Calculated properties

InB3NP3 (Pm), at 6 GPa | SOGGA | calculated band gap 0.0 eV
C10Cl8 (P21/c) | r²SCAN+D3(BJ) | volume 18 Å³ per atom; vs expt.: volume 17.53 Å³/atom (100 K, diffraction)
ScPtCo2 (P4/mmm) | DFT-r2SCAN | density 10.49 g/cm³ | mean distance to the nearest neighbour 2.628 Å | lattice constant a 3.716 Å | lattice constant c 4.100 Å | mean distance from the Co site to its 12 nearest neighbours 2.721 Å
ordered GaP0.5Sb0.5 (P3m1) | AM05 (remark: doubtful: it includes the strain energy of another functional's geometry) | formation energy -0.2 eV per atom
Cr2PdTe6 (P-31m), at 2 GPa | PBEsol+SOC | density of states within about 0.2 eV of the Fermi level 0.434 states/eV per atom | largest spin moment on one atom 2.608 μB | largest orbital moment on one atom, in size 0.012 μB
ZrNbCAs (P-3m1), -1.2% biaxial strain in the (10-10) plane | DFT-r2SCAN | density of states within about 0.4 eV of the Fermi level 0.332 states/eV per atom | energy relative to the unstrained cell 5.213 meV/atom | mean in-plane stress, positive in tension -4.633 GPa
MnFe2PdNi2 (P4mm) | DFT-r2SCAN | elastic constant C13 145.5 GPa | elastic constant C33 248.3 GPa | elastic constant C44 95.51 GPa | largest spin moment on one atom 3.855 μB | Poisson's ratio (Hill average) 0.320 | longitudinal speed of sound in a polycrystal 5.492 km/s
Hf4RuAlC2 (P-6m2) | DFT-r2SCAN | formation energy -0.7 eV per atom
SnPb4S2Te3 (I4mm) | DFT-HSE06 | calculated band gap 0.4 eV
SbSe (Imm2) | DFT (LDA) | calculated band gap 0.0 eV
SnPd2Cu (P4/mmm) | PET-MAD-S 1.6 (machine-learned potential) | formation energy -0.4 eV per atom
SiS (silicon(II) sulfide) (C2/m) | rVV10 (remark: doubtful: the gap is so narrow that the bands may be crossed or inverted) | calculated band gap 0.0 eV
TiMoSi2C4 (P3m1) | HISS | volume 11 Å³ per atom
Na2MgSnSSe3 (Cm) | DFT-PBEsol | lowest optical phonon at the zone centre (negative if imaginary) 50.08 cm⁻¹
HfTe2 (hafnium(IV) telluride) (P63mc) | rev-vdW-DF2 | density of states within about 0.2 eV of the Fermi level 0.298 states/eV per atom
BaCaCdSb2 (Cmc21), +3% uniaxial strain along [100], other dimensions held | M11 | calculated band gap 5.1 eV